DFT results

At the DFT-HSE06 level, SnHfO4 [No. 65] shows a calculated smallest direct gap of 3.850 eV.
According to GW (G₀W₀@PBE), zinc blende ZnS (under 3 GPa) has a calculated smallest direct gap of 3.319 eV. Experimentally, ZnS (zincblende, F-43m) at ambient pressure has a band gap of 3.8 eV (direct).
According to GW (G₀W₀@PBEsol), Be3CdF8 [No. 12] has a calculated smallest direct gap of 8.953 eV.
According to DFT-PBEsol, ZrO2 [No. 137] has a calculated smallest direct gap of 4.095 eV. Experimentally, ZrO2 (tetragonal, P42/nmc) has a smallest direct gap of 5.87 eV (film, nanostructure, 5 nm layers in Al2O3 nanolaminate, Al2O3 absorption subtracted, optical transmission and reflection).
At the HSE06@PBE level, SrCa2P2O8 [No. 166] (+1.2% uniaxial strain parallel to [0001]) shows a calculated smallest direct gap of 7.450 eV.
According to HSE06@PBE, Al2Ge4O11 [No. 2] has a calculated smallest direct gap of 4.206 eV.
At the DFT-r2SCAN level, Ti2HfO6 [No. 5] shows a calculated smallest direct gap of 4.404 eV.
According to HSE06@PBE, Al3Sb2P [No. 36] has a calculated smallest direct gap of 2.004 eV.
According to GLLB-SC, monoclinic YLiO2 (under biaxial strain of -1.2% in the (001) plane) has a calculated smallest direct gap of 7.715 eV.
At the HSE06@PBE level, a two-dimensional structure of Bi4SeTe5 shows a calculated smallest direct gap of 1.771 eV.
According to HSE06@PBE, SnZnO3 [No. 155] (-3.6% biaxial strain in (0001), no Poisson relaxation) has a calculated smallest direct gap of 3.217 eV. In the lab, unstrained SnZnO3 (R-3) shows an optical gap of 3.7 eV (at an unstated temperature, by optical absorption).
According to GW (G₀W₀@PBE), rutile MgF2 [P42/mnm] (+1.5% biaxial strain in the (001) plane) has a calculated smallest direct gap of 11.02 eV. In experiments on unstrained MgF2 (P42/mnm), the optical gap is 11.8 eV (single crystal).
At the PBE0@PBE level, a two-dimensional structure of WTe2 shows a calculated smallest direct gap of 2.288 eV.
According to DFT-r2SCAN, K5F3Cl2 [No. 166] (under 3 GPa) has a calculated smallest direct gap of 5.878 eV.
According to HSE06@PBE, Sn6S5Se [Amm2] has a calculated smallest direct gap of 0.535 eV.
At the vdW-DF-C09 level, Al2MgSiO6 [No. 187] shows a calculated smallest direct gap of 1.432 eV.